LiYbO2 (I41/amd): calculated and measured properties

Lattice constant c. Calculations give 10 Å with DFT-r2SCAN. In the lab it is 10.06 Å (tetragonal, α-LiFeO2 type, X-ray diffraction) and 10.067 Å (single crystal, diffraction).

Lattice constant a. Calculations give 4.342 Å with DFT-r2SCAN. Measurements give 4.387 Å (single crystal, diffraction) and 4.39 Å (tetragonal, α-LiFeO2 type, X-ray diffraction).